DFT results

When Ga3Al2N2Sb3 (space group Imm2) is calculated with r²SCAN, the average DOS within approximately ±0.2 eV of the Fermi level is 0.137 states/eV per atom.
When TaPt2Te6 (space group C2/m) (at 4.5 GPa) is calculated with rev-vdW-DF2, the cell volume per atom is 24.6 Å^3/atom.
We ran HSE06@PBE on CdZn3O4 (space group Cm) and found that its calculated Eg is 1.94 eV. In the lab, CdZn3O4 (alloy, P63mc) shows a band gap of 2.46 eV (film, near-band-edge luminescence).
When InBSb2 (space group P-4m2) (uniaxial strain ε = +1.5% along [001]) is calculated with GGA-PBEsol, the E_strain is 1.258 meV per atom and the stress along the uniaxial loading direction (positive for tension) is 1.067 GPa.
When 6H-SiC (space group P63mc) (started as P63mc) is calculated with LDA, the relative energy vs. the P3m1 polymorph is -0.28 meV per atom.
We ran GGA-PBEsol on a sheet of MoVS4 and found that its average DOS within approximately ±0.2 eV of the Fermi level is 0.525 states/eV per atom.
We ran GGA-PBEsol on GaY3N4 (space group Pm) and found that its mh* (harmonic average over directions) is 0.589 m0.
We ran GGA-PBEsol on GaAlSb2 (space group Pm) (uniaxial strain ε = +0.8% along [010]) and found that its mh* (harmonic average over directions) is 0.093 m0, its E_strain is 0.438 meV per atom and its stress along the uniaxial loading direction (positive for tension) is 0.629 GPa.